[DFT-HSE06] tetragonal CsAuC2 (space group P42/mmc): formation energy = 0.14 eV/atom
[PBEsol+SOC] tetragonal Pb2VO4 (space group I4/mmm): density of states within about 0.2 eV of the Fermi level = 0.326 states/eV per atom, largest spin moment on one atom = 0.905 μB, largest orbital moment on one atom, in size = 0.007 μB
[DFT-PBEsol] rhombohedral CsTcF6 (space group R-3m), -1.5% equibiaxial strain in (0001): calculated band gap = 0.00 eV
[DFT-PBEsol] trigonal Cd5ZnS3Se3 (space group P3m1), -0.75% equibiaxial strain in (10-10): volume = 25.4 Å³/atom
[DFT-HSE06] trigonal Cd2Mg2SeTe3 (space group P3m1): calculated smallest direct gap = 2.021 eV
[DFT-PBEsol] trigonal Mg2Ti4CN (space group P-3m1): density of states within about 0.2 eV of the Fermi level = 0.714 states/eV per atom
[DFT-r2SCAN] anatase-type ZrO2 (space group I41/amd): calculated smallest direct gap = 4.691 eV; vs expt.: ZrO2 (monoclinic, P21/c): smallest direct gap 5.3 eV (electron energy loss spectroscopy)
[DFT-HSE06] tetragonal MnFe2Pt9 (space group P4/mmm) (remark: not the ground state): volume = 14.8 Å³/atom
[DFT-HSE06] Sr2ScAuO6 (space group Fm-3m): calculated smallest direct gap = 3.155 eV
[PBE0-1/3] Cu2Mo2O7 (space group P-1): calculated band gap = 3.76 eV
[DFT-r2SCAN] cubic Mn2CoAl (space group F-43m), -0.75% equibiaxial strain in (110): calculated band gap = 0.00 eV
[BEEF-vdW] hexagonal Gd2O3 (space group P63/mmc): largest spin moment on one atom = 6.755 μB
[DFT-HSE06] tetragonal RbCaCl3 (space group P4/mbm), lattice fixed to that of RbSrCl3: mean distance to the nearest neighbour = 2.977 Å, mean distance from the Ca site to its 6 nearest neighbours = 2.821 Å
[DFT-r2SCAN] cubic W (space group Fd-3m), +1.5% equibiaxial strain in (001): density = 18.29 g/cm³, mean distance to the nearest neighbour = 2.727 Å, shortest distance from W to its first shell of neighbours = 2.590 Å, longest distance from W to its first shell of neighbours = 3.193 Å, strain normal to the (001) plane = -2.427 %; vs expt.: unstrained W (cubic, Im-3m): density 19.3 g/cm³
[DFT-PBEsol] ScHfCoZn (space group P4mm), spins ferromagnetic: lattice constant a = 3.170 Å, lattice constant c = 6.501 Å, density = 8.842 g/cm³, mean distance to the nearest neighbour = 2.718 Å
[DFT-r2SCAN] WMoO6, sheet, -0.8% in-plane biaxial strain: hole mass (harmonic mean over directions) = 1.158 m_e, energy relative to the unstrained cell = 1.914 meV/atom, mean in-plane stress, positive in tension = -1.865 N/m